First-principles data

T′-lanthanum copper oxide [No. 139] by MACE-MPA-0 (machine-learned potential) => mean atomic volume 14.7 A^3/atom; vs experiment: La2CuO4 (Cmce): volume = 13.58 Å³/atom (diffraction)
SnSi5C4Ge2 [P3m1], +2.4% uniaxial strain along [1-100] by PBE => mean atomic volume 14.8 A^3/atom